Task: estimate the HSE06 hybrid DFT result for the (100) surface plane of orthorhombic GaIn₂As₃ (space group No. 36) (thickness t = 12.3 Å).
Answer: CBM depth below vacuum 3.90 eV

Q: What does DD-PBE0 give for cubic IrTaGe (space group No. 216)?
A: The calculated largest energy gap near the Fermi level is 1.246 eV and the calculated E_LUMO − E_HOMO is 1.246 eV.
When it is measured, the band gap is 1.64 eV (cubic half-Heusler (LiAlSi-type), ceramic, 300 K, UV-vis diffuse reflectance).